Computed values

Task: estimate the PBEsol result for TiS2 (space group I-42d) (at 1 GPa).
Answer: mean electron mass 1.26 electron masses
When TiS2 (C6 (CdI2 type), P-3m1) is measured, the electron mass is 1.5 m_e (9e+20 carriers per cm³, 298 K, n-type, slightly Ti-rich).

Q: What does optB88-vdW give for cubic HfO2?
A: The volume is 10.7 Å³ per atom.
As measured, HfO2 (Fm-3m) has a volume of 11.15 Å³/atom (diffraction).

Task: estimate the PBEsol result for Rb2Cu2Ti2PN3 (space group Fmm2, No. 42).
Answer: energy of formation -0.62 eV per atom

Q: What does HSE06@PBE give for GaAlPSb (space group Pmm2, No. 25) (remark: doubtful: the step to a band edge, which was taken from another method's bands, may not hold here)?
A: The calculated smallest direct gap is 0.925 eV.

Task: estimate the PET-MAD-S 1.6 (machine-learned potential) result for TaP (space group P-6m2, No. 187) (on the lattice of MoP) (remark: without LO-TO splitting).
Answer: top optical phonon 429 cm⁻¹
Experiment gives unstrained TaP (I41md) a highest zone-centre phonon of 411 cm⁻¹ (single crystal, Raman at room temperature).

Q: What does PBE give for HgF2 (space group Fm-3m)?
A: The bulk modulus is 86 GPa.
In experiments on it, the bulk modulus is 94.4 GPa (powder, high-pressure X-ray diffraction).

Q: What does PBE give for TaNbRu2 (space group I4/mmm, No. 139) (at 5 GPa)?
A: The change in volume is -1.939 %.

Q: What does r2SCAN+rVV10 give for Pb2HfNbO6 (space group P4/mmm, No. 123)?
A: The density of states within about 0.2 eV of the Fermi level is 0.370 states/eV per atom.

Task: estimate the rev-vdW-DF2 result for Mo2SeTe3 (space group P-6m2, No. 187) (+0.5% biaxial strain in the (0001) plane).
Answer: calculated band gap 0.31 eV

Q: What does PBEsol give for bcc Fe?
A: The elastic constant C11 is 323.5 GPa, the elastic constant C12 is 177.2 GPa and the elastic constant C44 is 127.3 GPa.
When it is measured, the C11 is 237 GPa (bcc, 250 K), the C12 is 141 GPa (α, single crystal) and the C44 is 116.5 GPa (bcc, single crystal, 298 K).

Q: What does PBE+U give for Fe6Cd4SbO12 (space group Fmm2, No. 42)?
A: The lattice constant a is 13.19 Å, the lattice constant b is 13.25 Å and the lattice constant c is 9.513 Å.

Q: What does PBEsol give for NaBiS2 (space group R-3m, No. 166) (at 4.5 GPa)?
A: The volume is 21.5 Å³ per atom.

Task: estimate the PBEsol result for wurtzite ZnTe (space group P63mc, No. 186) (at 2 GPa).
Answer: static permittivity 10.6
Measurements on ZnTe (zincblende) at ambient pressure find a static permittivity of 10.1 (clamped).

Q: What does PW91 give for NiCoIn (space group P63/mmc, No. 194)?
A: The density of states within about 0.2 eV of the Fermi level is 1.264 states/eV per atom, the spin polarisation near the Fermi level is -47.57 % and the largest spin moment on one atom is 0.788 μB.

Q: What does PET-OMAD-S (machine-learned potential) give for In2AlP3 (space group P-3m1) (P-3m1 order with 33% unlike pairs)?
A: The volume is 18.8 Å³ per atom.

Task: estimate the PW91 result for Na2FeO3 (space group Cmc21, No. 36).
Answer: calculated band gap 0.31 eV

Q: What does PET-OMat-S (machine-learned potential) give for Pb2SnSSe2 (space group Immm) (+0.75% uniaxial strain along [100])?
A: The volume is 28.5 Å³ per atom.

Q: What does rSCAN give for ZrTiTaN3 (space group P3m1) (remark: doubtful: it includes the strain energy of another functional's geometry)?
A: The energy of formation is -1.66 eV per atom.

Q: What does MACE-MPA-0 (machine-learned potential) give for Ti2W2Cu (space group Cm)?
A: The lowest optical phonon at the zone centre (negative if imaginary) is 99.58 cm⁻¹.

Q: What does PET-MAD-S 1.6 (machine-learned potential) give for Ba2CaWO6 (space group Fm-3m, No. 225) (-1.6% biaxial strain in the (001) plane)?
A: The volume is 14.5 Å³ per atom.
When unstrained Ba2CaWO6 (I4/m) is measured, the volume is 14.81 Å³/atom (diffraction).

Task: estimate the PBEsol result for a 2D form of InS.
Answer: electron affinity 4.49 eV

Task: estimate the PET-OMAD-S (machine-learned potential) result for a 2D form of Ga2SeTe2.
Answer: lowest optical phonon at the zone centre (negative if imaginary) -74.20 cm⁻¹

Q: What does PET-MAD-S 1.6+D3(BJ) (machine-learned potential) give for Al4Te2SeS (space group P3m1, No. 156)?
A: The energy of formation is -0.63 eV per atom.

Task: estimate the B3LYP result for Mg8S4Se3Te (space group P3m1, No. 156).
Answer: calculated smallest direct gap 2.667 eV

Q: What does LDA give for Y2ScGaN4 (space group R-3m) (on the lattice of Y2ScInN4)?
A: The lowest optical phonon at the zone centre (negative if imaginary) is 26.52 cm⁻¹ and the mean electronic relative permittivity is 10.32.

Q: What does PBE give for wurtzite MgO (space group P63mc)?
A: The volume is 12.4 Å³ per atom.
As measured, MgO (Fm-3m) has a volume of 9.44 Å³/atom (diffraction).

Q: What does LDA give for CaMgSi2O6 diopside?
A: The energy of formation is -3.34 eV per atom.
Experimentally, it has a formation enthalpy of -765.4 kcal/mol (diopside, 298 K).

Q: What does PET-OMAD-S (machine-learned potential) give for LiH (space group Fm-3m, No. 225)?
A: The volume is 7.8 Å³ per atom.
In the lab, it shows a volume of 8.45 Å³/atom (diffraction).

Q: What does LDA give for Al4P2AsSb (space group Pmm2)?
A: The mean electron mass is 0.27 electron masses.

Q: What does PBE give for DyMnGe3 (space group P63/mmc)?
A: The lattice constant a is 6.104 Å and the lattice constant c is 5.591 Å.

Task: estimate the r2SCAN+D3(BJ)-ATM result for hexagonal HgO (-0.75% uniaxial strain along [1-100]) (remark: without LO-TO splitting).
Answer: top optical phonon 595 cm⁻¹

Task: estimate the PBEsol result for Ge3Si5 (space group Pmm2, No. 25).
Answer: energy of formation 0.01 eV per atom